Simulation summary

With BEEF-vdW, we obtain for MgHgZnCdS4 (#8) a cell volume per atom of 24.3 A^3/atom.
Calculations on ZrTi3Si2 (#42) with r2SCAN meta-GGA yield a cell volume per atom of 16.5 A^3/atom.
Calculations on gamma-lanthanum (pressure: 2 GPa) with r2SCAN meta-GGA yield a cell volume per atom of 35.6 A^3/atom. In the lab, La (Fm-3m) at ambient pressure shows a volume of 37.03 Å³/atom (diffraction).
With GGA-PBEsol, we obtain for SiGe3 (#156) ((0001) biaxial strain, ε = +1.5%) a cell volume per atom of 22.5 A^3/atom.
With rigid-ion Morse (force field), we obtain for SnSi2O6 (C222) (-1.2% biaxial strain in the (001) plane) a cell volume per atom of 16.7 A^3/atom.
With MACE-MPA-0+D3(BJ) (machine-learned potential), we obtain for Pb3Mg2S4Se (#160) a cell volume per atom of 22.9 A^3/atom.
Calculations on Sr4Bi2Se (#139) with r2SCAN meta-GGA yield a cell volume per atom of 40.1 A^3/atom.
Calculations on Mg2Zn2STe3 (R3m) with PET-OMat-S (machine-learned potential) yield a cell volume per atom of 29.4 A^3/atom.
With PET-OMat-S (machine-learned potential), we obtain for PuGe (#62) (remark: doubtful: it relaxed to a cell whose proportions differ from the given one's by over 8%) a cell volume per atom of 23.3 A^3/atom.
With optB86b-vdW, we obtain for GeCO4 (I-4) a cell volume per atom of 10.9 A^3/atom.
With PET-OMat-S (machine-learned potential), we obtain for USbAs (#129) a cell volume per atom of 24.2 A^3/atom. Measurements on USbAs (P4/nmm) find a volume of 24.32 Å³/atom (diffraction).
With rVV10, we obtain for Zr5SSe9 (P3m1) (at 3 GPa) a cell volume per atom of 24.0 A^3/atom.
Calculations on Zn2HgS2Te (#119) with GGA-PBEsol yield a cell volume per atom of 24.0 A^3/atom.
With r2SCAN meta-GGA, we obtain for InGa2Se4 (#111) ((100) biaxial strain, ε = +2.4%) a cell volume per atom of 27.9 A^3/atom.
Calculations on C2Cl4N3P (#63) with PET-MAD-S 1.6+D3(BJ) (machine-learned potential) yield a cell volume per atom of 19.3 A^3/atom.
With r2SCAN meta-GGA, we obtain for TlGaAl3O8 (#8) a cell volume per atom of 10.6 A^3/atom.
Calculations on Cd3Sn2Se3TeS (#8) with PET-OMat-S (machine-learned potential) yield a cell volume per atom of 32.3 A^3/atom.
Calculations on ZrSn3S4Te4 (#5) with GGA-PBEsol yield a cell volume per atom of 27.2 A^3/atom.
With r2SCAN meta-GGA, we obtain for HfSiGe2O8 (#12) a cell volume per atom of 9.6 A^3/atom.
With GGA-PBEsol, we obtain for RuCu2Al3 (#164) a cell volume per atom of 13.0 A^3/atom.
With GGA-PBEsol, we obtain for ZrCoSi (#186) a cell volume per atom of 14.7 A^3/atom.
With PET-OMat-S (machine-learned potential), we obtain for BaPdAgBiSb (#28) (pressure: 4.5 GPa) a cell volume per atom of 25.5 A^3/atom.
Calculations on Ga3SbAs2 (#119) with GGA-PBEsol yield a cell volume per atom of 24.6 A^3/atom.
With PET-OMAD-S (machine-learned potential), we obtain for Ta5W3 (P4/mmm) (-0.8% uniaxial strain along [001]) a cell volume per atom of 16.8 A^3/atom.
With GGA-PBEsol, we obtain for Ni6In2SnSb (#187) a cell volume per atom of 15.2 A^3/atom.
With MACE-MPA-0 (machine-learned potential), we obtain for BeMgO2 (#122) a cell volume per atom of 9.3 A^3/atom.
Calculations on NbSe2 (P63/mmc) (-3% biaxial strain in the (0001) plane) with GFN1-xTB (tight binding) yield a cell volume per atom of 16.7 A^3/atom. As measured, unstrained NbSe2 (P-6m2) has a volume of 21.56 Å³/atom (diffraction).
With r2SCAN meta-GGA, we obtain for InSnBi (#107) a cell volume per atom of 28.6 A^3/atom.
Calculations on CrPt12Zn3 (P4/mmm) with GGA-PBEsol yield a cell volume per atom of 14.5 A^3/atom.
With GGA-PBEsol, we obtain for PdIn3 (Pmmn) a cell volume per atom of 21.5 A^3/atom.
Calculations on MgSc4Ag2Zn (#166) with GGA-PBEsol yield a cell volume per atom of 19.7 A^3/atom.
Calculations on NbIrCuAl (#215) with PET-OMAD-S (machine-learned potential) yield a cell volume per atom of 14.5 A^3/atom.